| Formula | Symmetry | System | Functional | Remark | Result | observed |
|---|---|---|---|---|---|---|
| NiTi3S6 | R-3, No. 148 | - | LDA | - | depth of absorption at 30.4 nm by TDDFT 15.5 nm; depth of absorption at 58.4 nm by TDDFT 11.2 nm; reflectance at 30.4 nm by TDDFT 0.80 %; reflectance at 58.4 nm by TDDFT 21.4 %; depth of absorption at 30.4 nm over that at 58.4 nm 1.4 | - |
| SrSnP | P4/nmm | - | r2SCAN+rVV10 | - | highest plasma frequency of any direction 4.91 eV; difference between the highest and the lowest plasma frequency 3.06 eV | - |
| Heusler LiNi2Ge | Fm-3m, No. 225 | - | r2SCAN | - | density 7.38 g/cm³; energy above competing phases 6 meV/atom; cohesive energy 4.01 eV/atom; states at Fermi level 0.59 per eV per atom | - |
| FeAuSe2 | I-42d, No. 122 | - | r2SCAN+rVV10 | - | density 7.37 g/cm³; energy above competing phases 113 meV/atom; cohesive energy 3.68 eV/atom | - |
| Sn5O2(PO4)2 | C2, No. 5 | - | r2SCAN with independent particles and HSE06's gap, where absorption reaches 1 per μm | by direct transitions alone, 0.76 eV above the indirect gap | photon energy at which absorption reaches 1 per μm 3.24 eV | - |
| In2ZrCl6 | P-31m, No. 162 | - | r2SCAN+rVV10 | - | hole mass in the heaviest direction 4.77 mₑ; holes' distance to the next band at their edge 0.96 eV; electrons' least distance to the next band, among the states near their edge 0.00 eV; holes' least distance to the next band, among the states near their edge 0.77 eV; mean hole mass within the layers 0.48 mₑ | - |
| HgCd2Br6 | P-31m | - | r2SCAN+rVV10 | - | density 5.77 g/cm³; energy above competing phases 8 meV/atom; cohesive energy 2.24 eV/atom | - |
| Pb3S2I2 | R-3m, No. 166 | - | r2SCAN+rVV10 | without LO-TO splitting | top optical phonon 230 cm⁻¹ | - |
| TlInO2 | R-3m | - | r2SCAN | - | energy of formation -1.34 eV per atom | - |
| Sb2SiO5 | P21/c, No. 14 | - | PBEsol | - | calculated band gap 3.40 eV | - |
| Mg3CuAl3Si2 | P-6, No. 174 | - | r2SCAN | - | density 2.96 g/cm³; energy above competing phases 118 meV/atom; cohesive energy 3.29 eV/atom; states at Fermi level 0.25 per eV per atom | - |
| Te2Se | C2, No. 5 | - | optB86b-vdW | - | energy of formation -0.03 eV per atom | - |
| Tc3N | P-6m2 | - | PBEsol | - | phonon-limited resistivity at 300 K along the best direction 11.55 μΩ cm; ratio of the highest to the lowest resistivity by direction 1.57; resistivity at 300 K of a square wire 8 nm wide 14.9 μΩ cm | - |
| Zr2Ga3 | Fdd2, No. 43 | - | isotropic Eliashberg theory in r2SCAN | - | superconducting temperature by isotropic Eliashberg theory 0.1 K | - |
| LaCdPO | P4/nmm, No. 129 | temperature: 300 | Boltzmann equation in PET-MAD (on a structure that the potential relaxed and DFT didn't) | - | mean lattice thermal conductivity at 300 K by the Boltzmann equation in a learned potential 6.20 W/(m K); lattice thermal conductivity in its best direction at 300 K by the Boltzmann equation in a learned potential 8.10 W/(m K); lattice thermal conductivity in its worst direction at 300 K by the Boltzmann equation in a learned potential 2.40 W/(m K); ratio of the best direction's lattice thermal conductivity to the worst's at 300 K by the Boltzmann equation in a learned potential 3.32; mean lattice thermal conductivity with one isotope of each element at 300 K by the Boltzmann equation in a learned potential 6.30 W/(m K); mean width of the phonons, as a share of their frequency, at 300 K by the Boltzmann equation in a learned potential 2.0 % | - |
| CaCN2 | R-3m | - | PBEsol | - | energy of formation -0.93 eV per atom | formation enthalpy -351 kJ/mol (powder, 298 K, quoted from Barin's thermochemical tables) |
| Ba2ZnO2I2 | C2/m | - | an optimally tuned hybrid with spin-orbit coupling | - | calculated band gap 5.87 eV | - |
| Li2PdAl | F-43m, No. 216 | - | r2SCAN | - | share of sunlight that a flat surface absorbs 16 %; plasmonic quality −ε1/ε2 at 633 nm 3.42; reflectance at 633 nm 87 %; transmittance of daylight through a film 10 nm thick 52 %; contrast of the reflectance between polarisations at 633 nm 0 points; ratio of the second-greatest to the greatest of the three principal plasma energies 1 | - |
| BaTh2Se4S2 | Immm, No. 71 | - | r2SCAN+rVV10 | - | net moment 0.00 μB per atom | - |
| TcIrSi2 | Fm-3m, No. 225 | - | r2SCAN | - | volume 12.8 Å³ per atom | - |
| EuAl2O(BO3)2 | R32, No. 155 | - | r2SCAN | - | volume 13.9 Å³ per atom | - |
| Ra2Ba2P2O | I4/mmm | - | r2SCAN+rVV10 | - | volume 32.5 Å³ per atom | - |
| SrTaN2 | P21/m | - | r2SCAN | - | energy of formation -1.24 eV per atom | - |
| Dy3Hg2ZnSn2 | Cmcm, No. 63 | - | r2SCAN | - | volume 24.1 Å³ per atom | - |
| LiScNi2H6 | Fm-3m | - | PET-OMat | - | rise of pressure for each kelvin at fixed volume and 300 K by a learned potential 2.83 MPa/K | - |
| ZnV2O6 | Amm2 | - | r2SCAN | - | density 4.31 g/cm³; energy above competing phases 152 meV/atom; cohesive energy 5.28 eV/atom | ZnV2O6 (C2): density 4.38 g/cm³ (single crystal, X-ray density) |
| PdCl4 | Cmmm, No. 65 | - | r2SCAN+rVV10 | - | energy of formation -0.52 eV per atom | - |
| Ca2GaN | Cmcm | - | r2SCAN+rVV10, for the best-conducting or the mean polarisation | above a zero of ε1 at 0.41 eV that is too damped to count | energy of the lowest plasmon for the best-conducting or the mean polarisation 11.34 eV | - |
| Li2PdPt | P-6m2 | - | phonons alone in r2SCAN, at 300 K | - | mean free path of electrons at 300 K in r2SCAN 30.2 nm | - |
| K2TiH6 | Fm-3m | - | r2SCAN | - | energy of formation -0.11 eV per atom | - |
| KAu5 | P6/mmm, No. 191 | - | r2SCAN+rVV10 | - | spin polarisation of the current, negative for the minority spin 0.0 %; root-mean-square Fermi velocity 10.80 10⁵ m/s; lowest plasma frequency of any direction 5.04 eV; resistivity times mean free path 17.3 10⁻¹⁶ Ω m²; resistivity times mean free path, along the best axis 12.7 10⁻¹⁶ Ω m²; resistivity times mean free path, along the worst axis 21.2 10⁻¹⁶ Ω m² | - |
| VCoB | Pnma | - | r2SCAN | - | share of sunlight that a flat surface absorbs 38 %; plasmonic quality −ε1/ε2 at 450 nm 0.14; reflectance at 450 nm 59 %; contrast of the reflectance between polarisations at 450 nm 5 points | - |